DFT results

We ran DFT-PBEsol on NbAu5 (space group P2/m) and found that its elastic Debye temperature is 186.4 K.
When ScAl3N4 (space group P-43m) is calculated with DFT (LDA), the elastic Debye temperature is 739.4 K.
We ran PET-OMat-S (machine-learned potential) on SrCd6Zn3Ag intermetallic (space group P-6m2) and found that its elastic Debye temperature is 162.5 K.
When CaYRh2 intermetallic (space group P4/mmm) is calculated with DFT-PBEsol, the elastic Debye temperature is 284.6 K.
When Ag2In4BiSbTe4 (space group C222) is calculated with DFT (LDA), the elastic Debye temperature is 167.8 K.
We ran DFT-PBEsol on the molybdenum palladium germanide MoPd2Ge3 (space group Pmc21) and found that its elastic Debye temperature is 384.4 K.
When Pt3Ag7 intermetallic (space group Pmm2) is calculated with DFT-PBEsol, the elastic Debye temperature is 241.7 K.
We ran MACE-MPA-0 (machine-learned potential) on the strontium sulfide SrS6 (space group C2/c) and found that its elastic Debye temperature is 163.6 K.
We ran DFT-PBEsol on CuMnBiSe3 (space group P21/m) (remark: not the ground state) and found that its elastic Debye temperature is 199.8 K.
When the rubidium potassium copper phosphide Rb2KCu3P2 (space group R-3m) is calculated with DFT-PBEsol, the elastic Debye temperature is 179.1 K.
When the aluminum tin oxide AlSnO3 (space group P-31m) is calculated with DFT-PBEsol, the elastic Debye temperature is 437.5 K.
We ran DFT-PBEsol on TiPd2Sn intermetallic (space group I4/mmm) and found that its elastic Debye temperature is 218.4 K. In experiments on it, the Debye temperature is 237 K (polycrystal, calorimetric, low-temperature specific heat).
We ran PET-OMat-S (machine-learned potential) on the sodium lithium gold bromide NaLi3Au4Br8 (space group R-3m) and found that its elastic Debye temperature is 105.6 K.
When AlGeO3 (space group P-31m) is calculated with DFT-PBEsol, the elastic Debye temperature is 601.3 K.
We ran DFT-PBEsol on AgGeSiP3 (space group Cm) and found that its elastic Debye temperature is 359.9 K.
When Ti2Rh2AsP (space group P-4m2) is calculated with PET-OMAD-S (machine-learned potential), the elastic Debye temperature is 382.4 K.
When the cadmium lead sulfide Cd5PbS6 (space group C2/m) is calculated with DFT-HSE06, the elastic Debye temperature is 275.7 K.
We ran MACE-MPA-0 (machine-learned potential) on Ta8Co3NiAl12 intermetallic (space group R-3m) and found that its elastic Debye temperature is 450.5 K.
When La2AgCu intermetallic (space group Pmn21) is calculated with DFT-PBEsol, the elastic Debye temperature is 158.8 K.
When CaMg2S3 (space group P-3m1) is calculated with N12, the elastic Debye temperature is 516.9 K.
We ran DFT-PBEsol on the strontium osmium oxide SrOsO3 (space group C2/m) and found that its elastic Debye temperature is 322.1 K.
We ran SevenNet-0 (machine-learned potential) on Sc3InSi4O14 (space group R-3m) and found that its elastic Debye temperature is 815.4 K.
We ran SevenNet-l3i5+D3(BJ) (machine-learned potential) on the scandium tantalum niobium oxide Sc2TaNbO8 (space group Cm) and found that its elastic Debye temperature is 437.2 K.
We ran DFT-r2SCAN on the ruthenium nickel silicide RuNiSi (space group Pnma) and found that its elastic Debye temperature is 502.1 K.